At the GGA-PBEsol level, orthorhombic PdAuSn8 [C222] (+1.5% biaxial strain in the (001) plane) shows a half-trace of the in-plane stress tensor (compression negative) of 1.232 GPa. At the PET-OMat-S (machine-learned potential) level, cubic Fe3Al [Fm-3m] shows an E_f of -0.19 eV atom⁻¹. In experiments on it, the formation enthalpy is -78 kJ/mol (assessed experimental data). According to PET-MAD-S 1.6+D3(BJ) (machine-learned potential), rhombohedral Cd2SeTe [R3m] (+2% biaxial strain in the (0001) plane) has a V/N of 32.1 Å^3/atom. At the PET-OMAD-S+D3(BJ) (machine-learned potential) level, rock-salt NaBr (at 6 GPa) shows a V/N of 20.9 Å^3/atom. Measurements on NaBr (Fm-3m) at ambient pressure find a volume of 26.65 Å³/atom (305 K, diffraction). According to DFT-LDA, monoclinic Ge4S2SeTe [Pm] (+2% biaxial strain in the (001) plane, other dimensions held) has an electron effective mass m* of 0.18 m₀. At the DFT-LDA level, PtPdAu2 [P2/m] (remark: doubtful: the average over energy may be far from the value at the Fermi level itself, and can even change the other way) shows a density of states N(E) averaged over approximately E_F ± 0.4 eV of 0.626 states/eV per atom. According to GGA-PBEsol, A15 V3Ga has a total density of states (TDOS) at E_F of 2.093 states/eV per atom. At the MACE-MPA-0 (machine-learned potential) level, orthorhombic In3GaP4 [Pmm2] shows a Θ_D (elastic) of 301.4 K. At the PBE0@PBE level, trigonal BeZnO2 [P3m1] (-0.5% uniaxial strain along [1-100]) shows a calculated VBM–CBM gap of 4.69 eV. At the r²SCAN level, orthorhombic Ga3AlP3Sb [Amm2] shows a G_H of 47.51 GPa, a VRH-averaged elastic modulus E of 117.7 GPa, a VRH Poisson's ratio of 0.239, a theoretical Vickers hardness (H_v, empirical model) of 7.173 GPa and a longitudinal sound velocity v_l (polycrystalline) of 5.755 km s⁻¹. At the vdW-DF-cx level, cubic Co2FeAl [Fm-3m] (+1% uniaxial strain along [001]) shows a total magnetic moment per atom of 1.24 μB per atom. Experiment gives unstrained Co2FeAl (L2_1, Fm-3m) a saturation moment per atom of 1.32 μB (4 K). At the DFT-LDA level, MnTe [R-3m] shows a total magnetic moment per atom of 0.00 μB per atom. According to GGA-PBE, L12 TiPt3 (+1% biaxial strain in the (110) plane) has a V/N of 15.5 Å^3/atom. Experimentally, unstrained TiPt3 (Pm-3m) has a volume of 14.80 Å³/atom (diffraction). According to SevenNet-0 (machine-learned potential), tetragonal Pb2SnTiO6 [P4mm] has a lowest Γ-point phonon frequency excluding acoustic modes (imaginary reported as negative) of 29.19 cm^-1. According to GGA-PBEsol, orthorhombic CoNiGeSi [Pmc2_1] (-4.5% uniaxial strain along [100]) has a V/N of 12.1 Å^3/atom. According to HSE06@PBE, trigonal CsKHfF6 [P3m1] (+2.4% biaxial strain in the (0001) plane, other dimensions held) has a calculated E_g (direct) of 9.314 eV. At the r²SCAN level, In3GaN4 [P3m1] (remark: doubtful: it includes the strain energy of another functional's geometry) shows a ΔE (vs. Pm phase) of 20.40 meV/atom. At the rigid-ion Morse (force field) level, akimotoite (MgSiO3) [R-3] (-1% uniaxial strain along [0001]) shows a lowest Γ-point phonon frequency excluding acoustic modes (imaginary reported as negative) of 200.2 cm^-1. According to GGA-PBE, hexagonal Y2Co3Ni9P7 [P-6] has a unit cell dimension a of 9.027 Å and a lattice constant c of 3.645 Å. At the MS2 level, a sheet of CdPbO2 (remark: doubtful) shows an ionization potential of 3.99 eV. According to DFT-LDA, tetragonal ScTaO4 [I-4m2] has a lowest Γ-point phonon frequency excluding acoustic modes (imaginary reported as negative) of 118.8 cm^-1, a mean high-frequency relative permittivity of 4.833, a directionally averaged long-wavelength refractive index of 2.199 and a signed birefringence (n_ε − n_ω) of -0.085. According to rigid-ion Morse (force field), Fe2O3 [R-3c] (-0.8% biaxial strain in the (0001) plane) has a V/N of 9.4 Å^3/atom. In experiments on unstrained Fe2O3 (R-3c), the volume is 10.06 Å³/atom (diffraction). According to PBE+D3(BJ), hexagonal MoReSe4 [P-6m2] has an E_f of -0.39 eV atom⁻¹. At the GGA-PBEsol level, cubic NaCd13 [Fm-3c] (remark: doubtful) shows a density of states N(E) averaged over approximately E_F ± 0.4 eV of 0.227 states/eV per atom. According to GFN1-xTB (tight binding), a sheet of HfPt3Se8 (+0.8% biaxial strain in its plane) has a calculated E_g (direct) of 0.739 eV. According to r²SCAN, cubic MgIn2N2F2 [F-43m] has an E_f of -1.12 eV atom⁻¹. According to GGA-PBEsol, HfVCSi [R3m] has a total magnetic moment per atom of 0.10 μB per atom. According to r²SCAN, cubic BaSnO3 [Pm-3m] (+0.5% uniaxial strain along [001]) has a V/N of 14.2 Å^3/atom. Measurements on unstrained BaSnO3 (Pm-3m) find a volume of 13.87 Å³/atom (diffraction). At the r²SCAN level, rock-salt SrTe [Fm-3m] (+1.6% biaxial strain in the (001) plane, other dimensions held) shows a m_h* (harmonic average over directions) of 0.394 m₀, an elastic strain energy of 5.056 meV/atom and a half-trace of the in-plane stress tensor (compression negative) of 1.349 GPa. According to GFN1-xTB (tight binding), In2Ga3As5 [R3m] (+2% biaxial strain in the (0001) plane) has a V/N of 25.5 Å^3/atom. At the EAM (force field) level, tetragonal TaNiAl2 [I4/mmm] (remark: doubtful: it relaxed to a cell whose proportions differ from the given one's by over 8%) shows a lowest Γ-point phonon frequency excluding acoustic modes (imaginary reported as negative) of 126.6 cm^-1. According to GGA-PBE, trigonal MgZnO2 [P3m1] (-1.5% uniaxial strain along [1-100]) has a static dielectric constant κ of 7.8.